Calculated properties

At the r2SCAN50 level, BiSe₂ (bismuth diselenide) (P1̄) shows a computed lowest direct band-gap energy E_dir of 2.921 eV. Experiment gives GaSb (P63mc) a band gap of 0.84 eV (nanostructure, monochromated valence EELS onset). According to DFT-HSE06, wurtzite GaSb (P63mc) has a computed lowest direct band-gap energy E_dir of 0.774 eV. Experiment gives Cu2ZnI4 (I-42m) a band gap of 3.1 eV (film, optical absorption). According to revTPSS, Cu2ZnI4 (P-42m) has a computed lowest direct band-gap energy E_dir of 1.582 eV. At the GW (G₀W₀@r2SCAN) level, stannite Cu₂CdGeTe₄ shows a computed lowest direct band-gap energy E_dir of 0.358 eV. At the HSE06+D3(BJ) level, ZrPt₂SSe₅ (P3m1) shows a computed lowest direct band-gap energy E_dir of 1.320 eV. According to DFT (LDA), Rh4S3OCl4 (P3m1) has a computed lowest direct band-gap energy E_dir of 0.912 eV. At the DFT (LDA) level, In₂TeS₄ (C2/m) (biaxially strained by -0.75% in the (001) plane) shows a computed lowest direct band-gap energy E_dir of 1.115 eV. At the DD-RSH-CAM level, GaAl₅N₆ (P31m) shows a computed lowest direct band-gap energy E_dir of 5.887 eV. At the DFT-HSE06 level, K5CuSbAs (R3m) shows a computed lowest direct band-gap energy E_dir of 1.427 eV. At the mBEEF level, ScGaAl₂N₄ (Cmmm) (biaxially strained by +2% in the (100) plane, cell otherwise fixed) shows a computed lowest direct band-gap energy E_dir of 2.860 eV. According to DFT-HSE06, scheelite-type zirconium silicate has a computed lowest direct band-gap energy E_dir of 6.054 eV. According to DFT-HSE06, Ag2AuGaF6 (C2/m) has a computed lowest direct band-gap energy E_dir of 3.118 eV. At the DD-r2SCANH level, CsInCdBr₆ (P312) shows a computed lowest direct band-gap energy E_dir of 5.608 eV. At the DFT-HSE06 level, RbK₂ScCl₆ (R3̄) (+1.5% [112̄0] uniaxial strain) shows a computed lowest direct band-gap energy E_dir of 5.896 eV. According to evGW@r2SCAN, GaAlN2 (Cm) has a computed lowest direct band-gap energy E_dir of 4.989 eV. According to rev-vdW-DF2, BaSr2I6 (R-3m) has a computed lowest direct band-gap energy E_dir of 3.691 eV. Experiment gives unstrained GeO2 (rutile, P42/mnm) a band gap of 4.68 eV (10 K, optical absorption). At the DFT-HSE06 level, α-cristobalite GeO2 (P41212) (+2% biaxial strain in the (110) plane) shows a computed lowest direct band-gap energy E_dir of 5.462 eV. In experiments on unstrained CuGaTe2 (chalcopyrite, I-42d), the band gap is 1.24 eV. At the DD-PBE0 level, chalcopyrite copper gallium telluride (+1.5% [110] uniaxial strain) shows a computed lowest direct band-gap energy E_dir of 0.815 eV. According to r2SCAN0, MgS (P63/mmc) (on the lattice of MgSe) has a computed lowest direct band-gap energy E_dir of 4.708 eV. At the ωB97X level, NaSnP (P3m1) shows a computed lowest direct band-gap energy E_dir of 6.315 eV. According to GW (G₀W₀@PBEsol), Sc₃GaAl₂N₆ (P3m1) (cell parameters taken from In₃GaAl₂N₆) has a computed lowest direct band-gap energy E_dir of 3.990 eV. At the DD-r2SCANH level, LaAgCdAs₂ (P3m1) shows a computed lowest direct band-gap energy E_dir of 1.133 eV. At the GW (G₀W₀@HSE06) level, ordered AlP₀.₆Sb₀.₄ (R3m) shows a computed lowest direct band-gap energy E_dir of 1.431 eV. In the lab, Sb2Se3 (orthorhombic, Pnma) shows a smallest direct gap of 1.17 eV (298 K). According to DFT (LDA), Sb2Se3 (R-3c) has a computed lowest direct band-gap energy E_dir of 0.636 eV.